{"compound": "Na2BeGeSe4", "space_group": "I-4", "system": "neutral Na vacancy (site 2 of 2), 32-atom cell", "method": "DFT-LDA", "calculated largest energy gap near the Fermi level [eV]": 1.795, "calculated gap between the highest occupied and lowest unoccupied levels [eV]": 0.000}
{"compound": "ordered GaSe0.75S0.25", "space_group": "Pmn2_1", "system": "V_Se^{×} defect (site 2 of 3), supercell size: 32 atoms", "method": "DD-PBE0", "calculated largest energy gap near the Fermi level [eV]": 1.126, "calculated gap between the highest occupied and lowest unoccupied levels [eV]": 1.126}
{"compound": "Ag3O", "space_group": "P-31m", "method": "MACE-MPA-0 (machine-learned potential)", "volume per atom [Å³/atom]": 15.8, "experiment": "volume 15.16 Å³/atom (diffraction)"}
{"compound": "PdNb2Te6", "space_group": "C2/m", "method": "HSE06+D3(BJ)", "D(E) averaged from about 0.2 eV below to about 0.2 eV above EF [states/eV per atom]": 0.226}